Simulation summary

Ti2AlN MAX phase (ε_biax = +1% in the (0001) plane) was studied in r²SCAN, where its calculated band gap equals 0.00 eV. Measurements on unstrained Ti2AlN (MAX phase, P63/mmc) find a band gap of 0 eV (a metal, no gap). Co1 Ru1 Sc1 Zr1 (P4mm) (ε_biax = +2.4% in the (100) plane) was studied in HSE06, where its calculated band gap equals 0.00 eV. ordered Ba0.25Sr0.75O (Pm-3m) (ε_biax = -1% in the (001) plane) was studied in TASK, where its calculated band gap equals 3.84 eV. Within HSE06, I1 Te1 Tl3 (C2/m) is found to have a calculated band gap of 0.85 eV. Within PBEsol, ScZn2Al (P4/mmm) (on the lattice of ScZn2Ga) is found to have a calculated band gap of 0.00 eV. Within r²SCAN+SOC, Hf2In2N (R-3m) (at 8 GPa) is found to have a calculated band gap of 0.00 eV. Ga2 Ge1 O4 (Ama2) (ε_biax = +2% in the (010) plane) was studied in HSE12, where its calculated band gap equals 4.87 eV. ordered In0.5Al0.5P (I-42d) (ε_biax = +1.5% in the (001) plane) was studied in HSE06, where its calculated band gap equals 2.18 eV. In the lab, In0.5Al0.5P (alloy, F-43m) shows a smallest direct gap of 2.61 eV (film, 6e+17 carriers per cm³, p-type cladding layer in laser structure, photoreflectance). Within LDA, B1 K1 Li2 P2 (I4/mmm) is found to have a calculated band gap of 1.43 eV. chalcopyrite copper gallium telluride (uniaxial strain ε = -1.5% along [110]) was studied in HSE06, where its calculated band gap equals 1.32 eV. In the lab, unstrained CuGaTe2 (chalcopyrite, I-42d) shows a band gap of 1.23 eV. Al2 Au2 Cu1 Ti2 Zn1 (P-4m2) was studied in LDA, where its calculated band gap equals 0.00 eV. Co1 Ga2 Ru1 (P4/mmm) was studied in HSE06, where its calculated band gap equals 0.00 eV. Within HISS, ordered Ba0.5Sr2.5MgAg2 (I4/mmm) is found to have a calculated band gap of 0.00 eV. Within PBEsol, Ca1 O3 Pd1 (R-3) is found to have a calculated band gap of 1.31 eV. Within r²SCAN+rVV10, C7 Mo2 Si2 Ti3 (R3m) (-2.25% (0001) biaxial strain, out-of-plane dimension fixed) is found to have a calculated band gap of 0.00 eV. Within AM05, bismuth niobate (BiNbO4) (Cmc21) (ε_biax = -1% in the (001) plane) is found to have a calculated band gap of 2.31 eV. As measured, unstrained BiNbO4 (phase not stated) has a band gap of 2.6 eV. Within HSE06, K1 Pt2 Se3 (R-3m) is found to have a calculated band gap of 1.72 eV. dimolybdenum boride (Mo2B) (P-31m) was studied in r²SCAN, where its calculated band gap equals 0.00 eV. Experiment gives Mo2B (I4/mcm) a band gap of 0 eV (a metal, no gap). ordered Al0.5In0.5OCl (Pmm2) was studied in HLE17, where its calculated band gap equals 4.05 eV. In3GaAlAs5 (Cm) (on the lattice of In3GaAlP5) was studied in HSE06, where its calculated band gap equals 1.58 eV. ordered Cd0.5Zn0.5S0.5Se0.5 (P3m1) (ε_biax = -0.8% in the (0001) plane) was studied in HSE06, where its calculated band gap equals 2.18 eV. In experiments on Cd0.5Zn0.5S0.5Se0.5 (wurtzite, P63mc), the band gap is 2.43 eV (film, 300 K, optical transmission). Within PBEsol, dicobalt nitride (Co2N) (Pnnm) ([010], [100] shear strain component = +3.6%) is found to have a calculated band gap of 0.00 eV. B4NP2Sb (P3m1) was studied in HSE06, where its calculated band gap equals 0.00 eV. Ba1 Cd1 In3 (I-4m2) (uniaxial strain ε = -2% along [100]) was studied in HISS, where its calculated band gap equals 0.00 eV.